Computed values

hcp Li (P63/mmc) (+1.2% biaxial strain in the (11-20) plane) was studied in SevenNet-l3i5 (machine-learned potential), where its V/N equals 20 Å3/atom. Experimentally, unstrained Li (P63/mmc) has a volume of 21.34 Å³/atom (78 K, diffraction).

Within DFT-LDA, ordered Si0.5Sn0.5 (Cm) (remark: doubtful: it includes the strain energy of another functional's geometry) is found to have an enthalpy of formation of 0.1 eV per atom.

Within r²SCAN, ordered Ba1.5Sr0.5ZrNbO6 (I4mm) (remark: doubtful: it includes the strain energy of another functional's geometry) is found to have an enthalpy of formation of -3.3 eV per atom.

ordered In0.2Ga0.8Sb (I-4m2) was studied in revPBE, where its V/N equals 32 Å3/atom.